* MgRuO₃ (space group R-3), at the lattice parameters of MgFeO₃: LDA theoretical band gap 0.00 eV
* Al3InAs4 (space group P-43m), -0.5% uniaxial strain along [110]: GGA-PBE volume 24.8 Å³/atom
* w-BN (space group P63mc), +1.5% uniaxial strain along [0001]: GW (G0W0 from PBE) theoretical smallest direct gap 10.20 eV [measured: BN (hexagonal (layered), P63/mmc): smallest direct gap = 6.42 eV (film, 300 K, photocurrent excitation spectroscopy)]
* Ce₂YLuO₆ (space group Pm): MACE-MPA-0 (machine-learned potential) lowest optical phonon at the zone centre (negative if imaginary) 64.69 cm⁻¹
* CrVO3 (space group R32), -2% biaxial strain in the (0001) plane: GGA-PBE lattice constant a 4.825 Å, lattice constant c 14.38 Å, density 5.188 g/cm³, mean distance to the nearest neighbour 1.956 Å, shortest distance from O to its first shell of neighbours 1.954 Å, longest distance from O to its first shell of neighbours 2.040 Å
* α-Ge₃N₄, biaxially strained by -1.5% in the (11-20) plane: PBE+D3(BJ) theoretical smallest direct gap 2.475 eV
* In₂Al₂P₃As (space group Amm2): GGA-PBE density 3.884 g/cm³, mean distance to the nearest neighbour 2.456 Å, lattice constant a 4.089 Å, lattice constant b 8.151 Å, lattice constant c 11.58 Å, mean distance from the In site to its 4 nearest neighbours 2.581 Å
* Li₅PS₄Cl₂ (space group Amm2), uniaxially strained by +1.5% along [010]: HSE06 theoretical smallest direct gap 4.098 eV
* KLi₂BN₂ (space group I4/mmm): GGA-PBEsol theoretical band gap 3.50 eV
* CdZn₂Se₃ (space group P3m1), uniaxially strained by +1% along [11-20]: GGA-PBE (remark: without LO-TO splitting) highest zone-center phonon 225 cm-1
* AlBNAs (space group R3m): PET-OMat-S (machine-learned potential) shear modulus (Hill average) 96.68 GPa, Young's modulus (Hill average) 236.4 GPa, elastic constant C11 311.1 GPa, elastic constant C12 64.60 GPa, elastic constant C13 52.45 GPa, elastic constant C33 318.4 GPa
* wurtzite InAs (space group P6₃mc), biaxially strained by +2% in the (0001) plane: GGA-PBE lowest optical phonon at the zone centre (negative if imaginary) 42.13 cm⁻¹
* ordered W₀.₅Mo₀.₅Te₂ (space group P-6m2), +1.6% strain along the [1-100] axis, no transverse cell relaxation: rVV10 mean distance to the nearest neighbour 2.769 Å, shortest distance from W to its first shell of neighbours 2.771 Å, longest distance from W to its first shell of neighbours 2.781 Å
* thortveitite-type Lu₂Si₂O₇: GGA-PBE density 6.166 g/cm³, mean distance to the nearest neighbour 1.744 Å, lattice constant a 6.764 Å, lattice constant b 8.869 Å, lattice constant c 4.761 Å, β of the conventional cell 102.3 ° [measured: density = 6.23 g/cm³ (thortveitite type, monoclinic), a = 6.762, b = 8.835, c = 4.711 Å (293 K, X-ray diffraction, on the paper's own axes)]
* ordered AlP₀.₂₅As₀.₇₅ (space group R3m): GFN1-xTB (tight binding) (remark: without LO-TO splitting) highest zone-center phonon 415 cm-1
* SnZnGe₂N₄ (space group Cm): r2SCAN+D3(BJ) theoretical smallest direct gap 1.109 eV
* Sn2WReS8 (space group Pmm2): r²SCAN theoretical band gap 0.00 eV
* AlNbAs2Br2, sheet, -1.6% biaxial strain in its plane: HSE06@PBE theoretical smallest direct gap 1.250 eV
* Cd3PAs (space group P3m1), at 2 GPa: GGA-PBEsol lattice constant a 4.201 Å, lattice constant c 6.897 Å, density 6.981 g/cm³, mean distance to the nearest neighbour 2.689 Å, mean distance from the As site to its 7 nearest neighbours 2.795 Å
* Cd₂Hg₂S₃Se (space group P3m1), (10-10)-plane biaxial strain: +2%, cell clamped out of plane: LDA theoretical band gap 0.00 eV
* ZrSiGe₂ (space group P3m1): PET-MAD-S 1.6 (machine-learned potential) formation energy 0.29 eV/atom
* Pb₄Zn₂SeTe₅ (space group Pm), biaxially strained by -0.8% in the (010) plane: HSE06@PBE theoretical band gap 0.94 eV
* MoCoNiSi6 (space group I4mm), -1.5% biaxial strain in the (001) plane: PET-OMAD-S (machine-learned potential) energy relative to the unstrained cell 4.736 meV/atom, mean in-plane stress, positive in tension -3.727 GPa
* MnCoPt (space group I4mm): GGA-PBEsol magnetic moment 0.00 μB/atom